{"formula": "Ge2Rh2Tb", "sg": "I4/mmm", "xc": "DFT (r2SCAN)", "mass per unit volume [g/cm³]": 9.72, "formation energy ΔE_cp relative to the most competing phases [meV atom⁻¹]": -43, "N(E_F) [per eV per atom]": 0.49}
{"formula": "Ba3Co2O5I2", "sg": "I4/mmm", "xc": "a learned potential, harmonic, on a structure that the potential relaxed and DFT didn't", "lowest Γ-point optical phonon frequency from a machine-learned potential (negative if imaginary) [cm-1]": 12, "highest Γ-point phonon frequency without LO-TO splitting (machine-learning potential) [cm-1]": 570, "lowest cell-doubling zone-boundary phonon frequency (MLIP, imaginary modes shown as negative) [cm-1]": -483, "wavenumber of the largest imaginary mode from a machine-learned force field (written as negative, 0 if absent) [cm-1]": -483, "MLIP maximum phonon frequency [cm-1]": 596}
{"formula": "NaRa2OsO6", "sg": "P-3m1", "xc": "DFT (r2SCAN)", "calculated bandgap energy [eV]": 0.00}
{"formula": "infinite-layer FeO2Sr", "xc": "r2SCAN+U", "mass per unit volume [g/cm³]": 5.25, "formation energy ΔE_cp relative to the most competing phases [meV atom⁻¹]": 26}
{"formula": "barite-type barium selenate", "xc": "evGW0", "calculated bandgap energy [eV]": 7.91}
{"formula": "Fe3Li4O8", "sg": "C2", "case": "element: Li", "xc": "r2SCAN+U", "mean binding energy of lithium atoms occupying interstitial voids [eV/atom]": 4.22, "V_avg for Li intercalation [V]": 4.22, "volume expansion upon Li insertion [%]": 2.0, "energy above competing phases after full Li insertion [meV atom⁻¹]": 19}
{"formula": "K2Pt", "sg": "Fm-3m", "xc": "hybrid DFT (HSE06)", "calculated E_g^dir [eV]": 2.37}
{"formula": "Rh3Y7", "sg": "P63mc", "xc": "DFT (PBE)", "atomic volume [A^3/atom]": 26.1}
{"formula": "Ba2BiNbO6", "sg": "R-3", "expt.": "Ba2BiNbO6 (double perovskite, R-3): smallest direct gap = 3.24 eV (film, UV-vis transmission and reflection)", "xc": "DFT (r2SCAN)", "calculated E_g^dir [eV]": 2.46}
{"formula": "Cd2Hf9Li3Mg4", "sg": "R3", "xc": "DFT (r2SCAN)", "total magnetic moment per atom [Bohr magnetons per atom]": 0.00}
{"formula": "B2Na3O12Ta3", "sg": "P-62m", "xc": "DFT (r2SCAN)", "atomic volume [A^3/atom]": 12.6}
{"formula": "CrO8P2Th", "sg": "P-1", "xc": "r2SCAN+U", "formation energy from the elements [eV/atom]": -2.89}
{"formula": "IPr3Ru3", "sg": "R-3m", "xc": "DFT (PBEsol)", "mass per unit volume [g/cm³]": 7.63, "N(E_F) [per eV per atom]": 1.12}
{"formula": "Mo2P3", "sg": "Cmc21", "xc": "DFT (r2SCAN)", "mass per unit volume [g/cm³]": 6.42, "formation energy ΔE_cp relative to the most competing phases [meV atom⁻¹]": 86, "cohesive energy [eV/atom]": 4.82, "N(E_F) [per eV per atom]": 0.26}
{"formula": "K2CrF6 (potassium hexafluorochromate(IV))", "sg": "Fm-3m", "xc": "DFT (PBE)", "total magnetic moment per atom [Bohr magnetons per atom]": 0.22}
{"formula": "Ba2Mn2PdSb4", "sg": "P4mm", "xc": "DFT (r2SCAN)", "mass per unit volume [g/cm³]": 6.41, "cohesive energy [eV/atom]": 3.54, "N(E_F) [per eV per atom]": 0.351}
{"formula": "LiVO3", "sg": "Cmce", "xc": "r2SCAN+rVV10", "atomic volume [A^3/atom]": 13.3}
{"formula": "MoO3 (molybdenum(VI) oxide)", "sg": "Pm", "xc": "r2SCAN+U+rVV10", "total magnetic moment per atom [Bohr magnetons per atom]": 0.00}
{"formula": "Al5Co2Ti", "sg": "I4/mmm", "xc": "DFT (r2SCAN)", "atomic volume [A^3/atom]": 13.5}
{"formula": "OsSiSr", "sg": "P4/nmm", "xc": "r2SCAN+rVV10", "atomic volume [A^3/atom]": 23.1}
{"formula": "Cs2CoMnF6", "sg": "Fm-3m", "xc": "hybrid DFT (HSE06)", "E_g^HSE06 [eV]": 4.97}
{"formula": "Mn2Rh3Ge", "sg": "Immm", "xc": "r2SCAN+rVV10", "largest atom-resolved magnetic moment [μ_B]": 3.93, "μ_0M [T]": 1.30, "spin polarization ratio at the Fermi energy (absolute value) [%]": 53, "energy of the lowest non-ferromagnetic order relative to the ferromagnetic state [meV per magnetic atom]": 27}
{"formula": "NaCo4Se4", "sg": "Cmmm", "xc": "DFT (r2SCAN)", "formation energy from the elements [eV/atom]": -0.38}
{"formula": "F6LiPa", "sg": "Fm-3m", "xc": "DFT (r2SCAN)", "mass per unit volume [g/cm³]": 4.19, "cohesive energy [eV/atom]": 5.48}
{"formula": "B2ClDyO4", "sg": "P-1", "xc": "r2SCAN+rVV10", "remark": "4f levels left out", "calculated bandgap energy [eV]": 5.57}
{"formula": "HfS4ScTl", "sg": "Cmc21", "xc": "r2SCAN+rVV10", "shear modulus [GPa]": 34.3, "E [GPa]": 87.7}
{"formula": "As2NiRb2", "sg": "Cmcm", "xc": "HSE06 with spin-orbit coupling", "minimum direct gap minus fundamental gap from HSE06 with spin-orbit coupling [eV]": 0.04, "decrease in the HSE06 bandgap on including SOC [eV]": 0.00}
{"formula": "Ce2O3 (cerium sesquioxide)", "sg": "P-3m1", "xc": "DFT (r2SCAN)", "total magnetic moment per atom [Bohr magnetons per atom]": 0.00}
{"formula": "Ir2Li3Os", "sg": "P63/mmc", "xc": "DFT (r2SCAN)", "shear modulus [GPa]": 70, "E [GPa]": 184}
{"formula": "ordered Na1.5Li0.5O", "sg": "P42/mnm", "xc": "DFT (r2SCAN)", "atomic volume [A^3/atom]": 14.3}
{"formula": "TcO(SO4)·H2O", "sg": "Cc", "xc": "DFT (r2SCAN)", "total magnetic moment per atom [Bohr magnetons per atom]": 0.00}
{"formula": "K2Rb5Te3", "sg": "I4/mmm", "xc": "r2SCAN+rVV10", "calculated bandgap energy [eV]": 0.00}